DFT-PBE predicts that IrSb3 [Im-3] has a V/N of 25.9 Å³ per atom. In the lab, IrSb3 (Im-3) shows a volume of 24.73 Å³/atom (diffraction).
DFT-HSE06 gives Rb$_2$CuCl$_4$ [Cmce] a V/N of 29.9 Å³ per atom. Experiment gives Rb2CuCl4 (Cmce) a volume of 28.70 Å³/atom (diffraction).
revPBE+D3 predicts that Cr5Si3 [I4/mcm] has a V/N of 11.2 Å³ per atom. In the lab, it shows a volume of 12.18 Å³/atom (diffraction).
revPBE+D3 gives alpha′-NaV$_2$O$_5$ a V/N of 12.0 Å³ per atom. Measurements on it find a volume of 12.25 Å³/atom (295 K, diffraction).
LAK predicts that α-NiS [P6$_3$/mmc] has a V/N of 15.1 Å³ per atom. As measured, NiS (P63/mmc) has a volume of 13.71 Å³/atom (300 K, diffraction).
revPBE gives sigma-phase Ta$_2$Al a V/N of 17.4 Å³ per atom.
optB88-vdW predicts that Mo3Sb7 [Im-3m] has a V/N of 22.8 Å³ per atom.
HSE06+D3 predicts that ZnAs2 [P21/c] has a V/N of 22.5 Å³ per atom. As measured, it has a volume of 23.29 Å³/atom (diffraction).
DFT (LDA) predicts that BaSrTi2O6 [Fm-3m] has a V/N of 11.8 Å³ per atom.
MS2 predicts that Cs2HgCl4 [Pnma] has a V/N of 37.2 Å³ per atom. Measurements on it find a volume of 35.38 Å³/atom (diffraction).
PBE0 gives Ba$_3$Bi$_2$TeO$_9$ [P$\bar{3}$c1] a V/N of 16.4 Å³ per atom. In experiments on it, the volume is 16.41 Å³/atom (diffraction).
DFT (LDA) gives Ca2ZnSi2O7 [P-421m] a V/N of 12.1 Å³ per atom. In the lab, it shows a volume of 12.80 Å³/atom (diffraction).
vdW-DF2 gives pyrochlore Yb$_2$Ti$_2$O$_7$ a V/N of 12.3 Å³ per atom. In the lab, it shows a volume of 11.48 Å³/atom (293 K, diffraction).
SCAN gives bytízite (Cu$_3$SbSe$_3$) a V/N of 20.5 Å³ per atom. Experiment gives Cu3SbSe3 (Pnma) a volume of 20.70 Å³/atom (diffraction).
AM05 gives skutterudite LaRu$_4$P$_{12}$ a V/N of 15.1 Å³ per atom.
DFT-PBEsol predicts that wolframite InTaO$_4$ [P2/c] has a V/N of 12.1 Å³ per atom. In experiments on it, the volume is 11.98 Å³/atom (diffraction).
r2SCAN0 gives AuTeI [P2$_1$/c] a V/N of 35.0 Å³ per atom. Measurements on it find a volume of 32.36 Å³/atom (diffraction).
vdW-DF3-opt2 gives Re$_2$Al [I4/mmm] a V/N of 14.3 Å³ per atom.
RPBE predicts that rock-salt BaSe [Fm-3m] has a V/N of 38.4 Å³ per atom. Experimentally, it has a volume of 35.94 Å³/atom (diffraction).
DFT-PBEsol gives orthopyroxene-type MnGeO$_3$ a V/N of 12.1 Å³ per atom. In experiments on it, the volume is 12.07 Å³/atom (diffraction).
revTPSS predicts that D024 TiPd$_3$ has a V/N of 14.5 Å³ per atom. Measurements on TiPd3 (Pm-3m) find a volume of 13.94 Å³/atom (diffraction).
PBE0 gives 1:2 ordered perovskite Ba$_3$MgNb$_2$O$_9$ a V/N of 13.6 Å³ per atom. Measurements on Ba3MgNb2O9 (P-3m1) find a volume of 13.64 Å³/atom (diffraction).
r2SCAN0 gives Na$_2$O$_2$ [P$\bar{6}$2m] a V/N of 11.9 Å³ per atom. Measurements on Na2O2 (P-62m) find a volume of 12.40 Å³/atom (diffraction).
PBE0 gives CsCuS6 [P-1] a V/N of 28.2 Å³ per atom. Measurements on it find a volume of 25.24 Å³/atom (diffraction).
rev-vdW-DF2 predicts that full-Heusler Ni$_2$HfSn [Fm$\bar{3}$m] has a V/N of 15.2 Å³ per atom. Experiment gives Ni2HfSn (Fm-3m) a volume of 15.19 Å³/atom (diffraction).
rev-vdW-DF2 gives KAsSe$_2$ [Cc] a V/N of 30.5 Å³ per atom. Experimentally, KAsSe2 (P1) has a volume of 30.79 Å³/atom (diffraction).
BLYP predicts that cubic CoSe$_2$ has a V/N of 18.2 Å³ per atom. Experiment gives it a volume of 16.76 Å³/atom (diffraction).
DFT-HSE06 predicts that Bi$_{12}$SiO$_{20}$ [I23] has a V/N of 15.9 Å³ per atom. Experiment gives it a volume of 15.63 Å³/atom (diffraction).
DFT-r2SCAN predicts that Mg48Si34O85(OH)62 [Pm] has a V/N of 10.0 Å³ per atom.
PET-OMat (a learned potential that was trained on PBE), at its own relaxed structure and not DFT's predicts that fluorite CaF$_2$ has a V/N of 14.0 Å³ per atom. As measured, it has a volume of 13.59 Å³/atom (298 K, diffraction).
optB88-vdW gives Ba$_2$GaSe$_4$ [P2$_1$/c] a V/N of 30.8 Å³ per atom.
HSE06+D3 predicts that CsYZnSe3 [Cmcm] has a V/N of 28.4 Å³ per atom. Measurements on CsYZnSe3 (Cmcm) find a volume of 29.82 Å³/atom (153 K, diffraction).